CaCO3·H2O (P31): calculated and measured properties

### Volume
| source | value | notes |
|---|---|---|
| r²SCAN+rVV10 | 9.78 Å³/atom | calculated |
| measured | 10.14 Å³/atom | diffraction |